First-principles data

SevenNet-l3i5 (machine-learned potential) gives PtNi in Pmmn a formation energy of 0.03 eV atom⁻¹. In experiments on PtNi (P4/mmm), the formation enthalpy is -19 kJ/mol, or -0.096 eV/atom (298 K, calorimetry).

PBE+D3(BJ) predicts that Pb₃C₂Ge in Imm2 (remark: doubtful: it includes the strain energy of another functional's geometry) has a formation energy of 1.17 eV atom⁻¹.

DFT (PBEsol) gives L12 Ni₃Mn in Pm3̄m a unit cell dimension a of 3.504 Å, a density of 8.916 g/cc and a mean nearest-neighbour distance of 2.478 Å. As measured, it has a = 3.593 Å (L1_2).

PW91 predicts that FePt₂ in I4/mmm (cell parameters taken from FeNi₂) has a net magnetic moment μ of 0.83 μ_B/atom.